First-principles data

LaCoBN (P4/nmm, no. 129) / PBE / formation enthalpy: -0.92 eV/atom
double perovskite Ba2ScTaO6 (Fm-3m) / HSE06 / theoretical minimum direct energy gap: 4.68 eV [experiment: band gap 4.66 eV (powder, diffuse reflectance)]
FeSbS (Fdd2, no. 43), without spin polarization / PBE / mean atomic volume: 16.8 Å3/atom [experiment: FeSbS (P21/c): volume 16.59 Å³/atom (diffraction)]
Lu₂CI₂ (P3m1, no. 156) / HSE06 / theoretical minimum direct energy gap: 1.73 eV
Ta₂OsB₂ (P4/mnc, no. 128) / PBE / formation enthalpy: -0.65 eV/atom
Ca₃Ni₄Ga₄ (I4̄3m, no. 217) / r2SCAN / formation enthalpy: -0.51 eV/atom
LuHfTaO6 (Cm) / r2SCANh / theoretical bandgap energy: 4.78 eV
Li₂Fe₂(PO₄)(P₂O₇) (Amm2, no. 38) / r2SCAN+U / magnetic moment: 0.00 μ_B/atom
Li2TiN2 (P42/nnm) / HSE06 / theoretical minimum direct energy gap: 1.26 eV / ρ: 3.13 g/cm^3 / energy relative to competing phases: 357 meV/atom
Gd2CoGa8 (P4/mmm) / r2SCAN / ρ: 7.83 g/cm^3 / energy relative to competing phases: 20 meV/atom / crystal binding energy relative to isolated atoms: 3.69 eV/atom / density of states at the Fermi energy: 0.32 per eV per atom
BaReO₄Cl (Pmn2₁, no. 31) / r2SCAN+rVV10 / mean atomic volume: 18.1 Å3/atom
KNaCaSn (P-3m1) / r2SCAN / theoretical bandgap energy: 0.09 eV